{"compound": "CaMgMo₂O₈", "space_group": "P-3m1", "method": "r2SCAN, of the electrons alone, at long wavelengths", "refractive index (RI)": 1.751, "birefringence magnitude": 0.123}
{"compound": "KPd₂Te₃", "space_group": "R-3m", "method": "r2SCAN+rVV10", "V/N [Å^3/atom]": 29}
{"compound": "I₂S₂ScY", "space_group": "Pmm2", "method": "HSE06", "calculated direct band gap [eV]": 2.98}
{"compound": "BaBiPd", "space_group": "P6₃/mmc", "method": "GGA-PBEsol", "ρ_el-ph (T = 300 K, lowest-resistivity direction) [uOhm cm]": 50.37, "ratio of the resistivity along the least conductive direction to that along the most conductive": 14.70, "phonon contribution to the electrical resistivity at 77 K (Ziman formula) [uOhm cm]": 17.36, "relative temperature coefficient of the electron-phonon resistivity, d(ln ρ)/dT, at 300 K [% per K]": 0.34, "τ_Drude(300 K) [fs]": 4.3, "Drude plasma frequency ω_p from PBEsol [eV]": 3.94}
{"compound": "CsFO₃W", "space_group": "Cm", "method": "HSE06", "calculated direct band gap [eV]": 4.32}
{"compound": "AuPt", "space_group": "P4/nmm", "method": "r²SCAN", "V/N [Å^3/atom]": 16}
{"compound": "Ta2MoOs", "space_group": "Fm-3m", "method": "GGA-PBEsol", "intrinsic resistivity at 300 K [uOhm cm]": 7}
{"compound": "Li2TiO3", "space_group": "Pmmn", "method": "r²SCAN", "volumetric mass density [g/cc]": 3.53, "crystal binding energy relative to isolated atoms [eV atom⁻¹]": 5.58, "experiment": "Li2TiO3 (β, C2/c): density = 3.413 g/cm³ (ceramic, biphasic sample, nominal 20 mol% Li2TiO3 in Li4SiO4, XRD Rietveld refinement)"}
{"compound": "AlRu₂Y₂", "space_group": "P4/mbm", "method": "r²SCAN", "ΔH_f [eV atom⁻¹]": -0.5}
{"compound": "IrPtB", "space_group": "Fddd", "method": "time-dependent LDA", "energy loss at the strongest EEL peak by time-dependent density functional theory [eV]": 30.2}
{"compound": "Li₄O₃Zn", "space_group": "C2", "method": "r²SCAN", "V/N [Å^3/atom]": 9}
{"compound": "Ba₂CaO₉Ti₃", "space_group": "Cmm2", "method": "HSE06", "calculated direct band gap [eV]": 3.75}
{"compound": "Li₂S₄SnSr", "space_group": "I-42m", "method": "PBEsol, for one domain at 0 K", "magnitude of the longitudinal piezoelectric coefficient d_33 along c [pC/N]": 0.0}
{"compound": "As₂Mg₅Sb₂Sr", "space_group": "P-3m1", "method": "r2SCAN+rVV10", "total magnetic moment per atom [μB/atom]": 0.0}
{"compound": "Li2AuIn", "space_group": "F-43m", "method": "r²SCAN", "lowest principal value of ρ_e-ph at 300 K from the r2SCAN functional [uOhm cm]": 9.13, "resistivity ratio of the least conductive to the most conductive direction at the r2SCAN level": 1, "phonon-limited resistivity at 77 K from the Ziman formula (r2SCAN) [uOhm cm]": 1.71, "phonon-limited temperature coefficient of resistivity α (r2SCAN, 300 K) [% per K]": 0.361, "Drude relaxation time at 300 K (r2SCAN) [fs]": 9.3, "ħω_p (r²SCAN) [eV]": 7.58}
{"compound": "AlB₄Sc", "space_group": "P6/mmm", "system": "wavelength: 555, thickness: 10", "method": "PBEsol, for the best-conducting or the mean polarisation", "lowest plasmon energy (best-conducting or mean polarization) [eV]": 1.95}
{"compound": "Al₂RuTc", "space_group": "P4/nmm", "method": "GGA-PBEsol", "total magnetic moment per atom [μB/atom]": 0.0}
{"compound": "LiSr2Sn3", "space_group": "Pmmn", "method": "GGA-PBE", "total magnetic moment per atom [μB/atom]": 0.0}
{"compound": "AlBeCu", "space_group": "Imma", "method": "r²SCAN", "V/N [Å^3/atom]": 11}
{"compound": "BiGaO₈P₂", "space_group": "C2", "method": "r²SCAN", "ΔH_f [eV atom⁻¹]": -2.1}
{"compound": "Ga₃HNb₃V₂", "space_group": "P6₃/mcm", "method": "r²SCAN", "total magnetic moment per atom [μB/atom]": 0.0}
{"compound": "LiNa₂P", "space_group": "Cmcm", "method": "r2SCAN+rVV10", "volumetric mass density [g/cc]": 1.67, "E_hull (compound itself excluded from the hull) [meV per atom]": 64, "crystal binding energy relative to isolated atoms [eV atom⁻¹]": 2.37}
{"compound": "scandium oxychloride", "space_group": "Pmmn", "method": "r²SCAN", "electronic part of the relative permittivity at the r²SCAN level": 3.47}
{"compound": "HfMgRh₂", "space_group": "Fm-3m", "method": "GGA-PBEsol", "volumetric mass density [g/cc]": 10.86, "DOS at the Fermi level [per eV per atom]": 0.24}
{"compound": "BrCsF", "space_group": "I4/mmm", "method": "r2SCAN+rVV10", "total magnetic moment per atom [μB/atom]": 0.0}
{"compound": "NdOSbZn", "space_group": "P4/nmm", "method": "HSE06", "V/N [Å^3/atom]": 21}
{"compound": "nickel dihydroxide", "space_group": "P4₁2₁2", "method": "r²SCAN", "V/N [Å^3/atom]": 7, "experiment": "Ni(OH)2 (P-3m1): volume = 7.80 Å³/atom (293 K, diffraction)"}
{"compound": "Be₂F₅Rb", "space_group": "P321", "method": "r²SCAN", "total magnetic moment per atom [μB/atom]": 0.0}
{"compound": "ScSi₄Zr", "space_group": "Amm2", "method": "r²SCAN", "volumetric mass density [g/cc]": 4.11, "E_hull (compound itself excluded from the hull) [meV per atom]": 23, "crystal binding energy relative to isolated atoms [eV atom⁻¹]": 5.33, "DOS at the Fermi level [per eV per atom]": 0.25}
{"compound": "hafnium oxysulfide", "space_group": "P2₁3", "method": "HSE06", "calculated direct band gap [eV]": 4.78}
{"compound": "Be₂F₅Na", "space_group": "C2", "method": "r2SCAN+rVV10", "ε_s": 4}
{"compound": "In₄LiTi", "space_group": "Pmmm", "method": "r²SCAN", "volumetric mass density [g/cc]": 6.54, "E_hull (compound itself excluded from the hull) [meV per atom]": 185, "crystal binding energy relative to isolated atoms [eV atom⁻¹]": 2.74, "DOS at the Fermi level [per eV per atom]": 0.48}